First-principles data

Nb5Si3 (space group P63/mcm), Sb substituting for Nb (8-fold site), 1 in 20 / SCAN+rVV10 / mean density of states in a window of roughly ±0.4 eV centred on E_F: 0.659 states/eV per atom
Hf2CSi (space group P63/mmc), (11-20) surface, 6.5 Å film / GGA-PBEsol / surface formation energy: 2.40 J m-2
LiZnCl3 (space group C2/m), sheet, 2 layers / rVV10 / cleaving energy: 0.26 J m-2
Cu8TiPt2 (space group Cm) / r²SCAN / calculated bandgap energy: 0.00 eV
HfZrGe2 (space group R-3m), neutral zirconium antisite on the hafnium site (Zr_Hf), 28-atom supercell / r²SCAN / mean outward relaxation of the nearest neighbours around the defect: 0.014 Å / maximum atomic displacement in the host lattice: 0.014 Å
Sc2IrBiO8 (space group Cmmm), neutral missing oxygen atom (v_O) (next to 1 Bi, 1 Ir and 1 Sc), 24-atom cell, μ_i = μ_i(pure element) / r²SCAN (remark: not the ground state; doubtful) / formation enthalpy: 2.81 eV
ScSCl (space group Pmmn), nanosheet, 3 ML / TPSS / calculated smallest valence-to-conduction band gap at the same k-point: 2.193 eV
Sr2PtH6 (space group Cmce) / r²SCAN / cell volume per atom: 12.1 Å^3/atom
KLiCrO4 (space group I-4), (100) surface, 11.0 Å film / HSE12s / calculated smallest valence-to-conduction band gap at the same k-point: 4.393 eV
Ru2CoCuAl2 (space group P4/mmm), (101) face, film thickness 8.3 Å / r²SCAN / mean nearest-neighbour (NN) spacing: 2.431 Å / z_max − z_min of the slab's atomic positions: 6.980 Å / min. internuclear distance: 2.365 Å
PtAu15 (space group P-6m2), substitutional zinc on the gold site (Zn_Au) (site 2 of 5), x_Zn = 6.67% / r²SCAN-L / mean density of states in a window of roughly ±0.4 eV centred on E_F: 0.300 states/eV per atom
ReO3 (space group P6/mmm) / GGA-PBEsol / ΔE_f: -1.38 eV per atom; vs lab value: ReO3 (Pm-3m): formation enthalpy -605 kJ/mol, or -1.57 eV/atom
TiPtTe4 (space group P-3m1), substitutional antimony on the tellurium site (Sb_Te) (next to 3 Ti), 1/16 substitution / rVV10 / substitution energy E_sub: 0.81 eV
Mg4NiCu2 (space group R-3m) / HSE / mean density of states in a window of roughly ±0.4 eV centred on E_F: 0.318 states/eV per atom
Sc4HfRu (space group P4/mmm) / HSE (remark: doubtful: it includes the strain energy of another functional's geometry) / ΔE_f: -0.30 eV per atom
Au6Cu7 (space group R-3m) / r²SCAN / lattice parameter along the a axis: 4.956 Å / unit-cell parameter c: 26.24 Å / crystallographic density D_x: 14.52 g/cm³ / mean nearest-neighbour (NN) spacing: 2.582 Å / min. internuclear distance: 2.475 Å
cubic Zr2C / HSE / calculated bandgap energy: 0.00 eV
InGaSe2 (space group Pmm2), substitutional cadmium on the gallium site (Cd_Ga) (site 2 of 2), 1/8 substitution / rVV10 / substitution energy E_sub: 0.68 eV
Cd2Zn3SSe4 (space group R3m), substitutional gallium on the cadmium site (Ga_Cd) (next to 3 S and 1 Se), 1/8 substitution / GGA-PBEsol (remark: doubtful) / substitution energy E_sub: 0.89 eV
HfTiTe4 (space group P2/m), substitutional lutetium on the hafnium site (Lu_Hf), 1/4 substitution / SG4 (remark: doubtful: it includes the strain energy of another functional's geometry) / substitution energy E_sub: -0.43 eV
BaCdOS (space group P6_3mc), (11-20) face, film thickness 4.2 Å / r²SCAN / electron affinity: 1.89 eV
VNiGe (space group Pnma) / LDA / mean density of states in a window of roughly ±0.4 eV centred on E_F: 0.825 states/eV per atom
Ti3AlO (space group Cmcm), neutral Al vacancy, 30-atom cell / HISS (remark: doubtful: the average over energy may be far from the value at the Fermi level itself, and can even change the other way) / mean density of states in a window of roughly ±0.4 eV centred on E_F: 0.434 states/eV per atom
ScAlO3 (space group P2_1/m), (010) face, film thickness 11.3 Å / r²SCAN / IP: 5.63 eV
Co4N (space group Pm-3m) / r²SCAN / mean density of states in a window of roughly ±0.4 eV centred on E_F: 0.872 states/eV per atom / electron spin polarization in an energy window around E_F: -77.88 % / largest atomic spin magnetic moment: 2.074 μB; vs lab value: Co4N (Pm-3m): ordered moment 1.43 μB (film, for Co, 300 K, XMCD)
AuCuAg2 (space group P4/mmm) / GGA-PBEsol / cell volume per atom: 15.5 Å^3/atom
YPtSn (space group P-62m), (10-10) surface, 12.9 Å film / SOGGA / mean density of states in a window of roughly ±0.2 eV centred on E_F: 0.550 states/eV per atom
Hf3NiSi3 (space group C2/m), substitutional zinc on the nickel site (Zn_Ni), 1/6 substitution / HSE (remark: doubtful: it includes the strain energy of another functional's geometry) / substitution energy E_sub: 1.65 eV
Na2MnTiS4 (space group P2/m), substitutional silver on the manganese site (Ag_Mn), 1/4 substitution / HSE / total magnetic moment per cell: 5.538 μB / largest atomic spin magnetic moment: 4.462 μB
AgInZrTe3 (space group P2_1/m), (010) face, film thickness 10.2 Å / GGA-PBEsol / workfunction: 4.71 eV
Na3Tl2Br5 (space group C2/m), neutral missing bromine atom (v_Br) (4-fold site), 30-atom supercell / r²SCANh / calculated maximum bandgap in the neighbourhood of the Fermi energy: 2.802 eV / calculated gap between the highest occupied and lowest unoccupied levels: 0.976 eV / total magnetic moment per cell: 1 μB / largest atomic spin magnetic moment: 0.141 μB
Cd3S2Te (space group Imm2), (100) surface, 4.3 Å film / HSE / IP: 6.32 eV